First-principles data

RbCmSe2 in R-3m was studied in r2SCAN+rVV10, where its V/N equals 31.4 Å^3/atom. Within r2SCAN, NdV2O6(IO3) in Pbcm is found to have a V/N of 14.1 Å^3/atom. As measured, it has a volume of 14.00 Å³/atom (100 K, diffraction). Hf6Fe5Ir in Cmmm was studied in r2SCAN, where its V/N equals 15.9 Å^3/atom. PdAgSb6 in C2/m was studied in r2SCAN+rVV10, where its V/N equals 27.8 Å^3/atom. Within r2SCAN+rVV10, UMnLi2Te4 in P2/m is found to have a V/N of 26.9 Å^3/atom. PuTlBr5 in C2/c was studied in r2SCAN+rVV10, where its V/N equals 34.1 Å^3/atom. WMg2Na2O6 in C2/m was studied in r2SCAN, where its V/N equals 11.7 Å^3/atom. Within r2SCAN, Y3NiZn2Al3 in P-62m is found to have a V/N of 19.5 Å^3/atom. In7Zn in Fm-3m was studied in r2SCAN, where its V/N equals 25.0 Å^3/atom. Np2AcTl3Te6 in C2/m was studied in r2SCAN+rVV10, where its V/N equals 37.1 Å^3/atom. Li2SrPbBr6 in R3 was studied in r2SCAN+rVV10, where its V/N equals 28.8 Å^3/atom. Cs2Rb2RuO4 in C2/m was studied in r2SCAN, where its V/N equals 22.7 Å^3/atom.